DFT results

Crystal, Space group, System, Functional, Computed maximum bandgap in the neighbourhood of the Fermi energy [eV], Computed energy gap between occupied and unoccupied states [eV], experiment
rhombohedral La2PbSnO6, "R3, no. 146", "neutral lanthanum vacancy defect (VLa) (site 2 of 2), cell size N_atoms = 40", DFT (LDA), 1.711, 0.000, -
orthorhombic zinc metasilicate, "Ibam, no. 72", -, DD-RSH-CAM, 8.312, 8.312, -
monoclinic NbTeBr3, "P2/c, no. 13", "substitutional selenium impurity at the tellurium site (SeTe), 1/8 substitution", DSH, 2.089, 2.089, -
monoclinic MgPb5SSe5, "P2/m, no. 10", -, hybrid DFT (HSE06), 0.781, 0.781, -
rhombohedral Ba2SrTeO6, "R-3, no. 148", "substitutional calcium impurity at the strontium site (CaSr), 1/4 substitution", MS1, 4.124, 4.124, -
α-PbO2-type titania, -, "substitutional germanium impurity at the titanium site (GeTi), 1/8 substitution", hybrid DFT (HSE06), 3.936, 3.936, "TiO2 (Pbcn): optical gap 3.18 eV (nanostructure, roughly, taken as an indirect gap, at an unstated temperature, by EELS and diffuse reflectance, on a nanocrystalline powder)"
SnSi15, Pmm2, "Ge substituting for Si (site 2 of 11), 1 in 30", HISS, 1.089, 1.089, -
monoclinic Cd5B3O9Cl, "Cm, no. 8", "neutral boron vacancy defect (VB) (site 1 of 2), cell size N_atoms = 36", hybrid DFT (HSE06), 2.415, 0.000, -